First-principles data

TiTe (P-6m2) was studied in rev-vdW-DF2, where its V/N equals 21.0 Å3/atom. In experiments on TiTe (P63/mmc), the volume is 20.34 Å³/atom (diffraction). Within HSE06, Ra2LuTaO6 (Fm-3m) is found to have a V/N of 15.2 Å3/atom.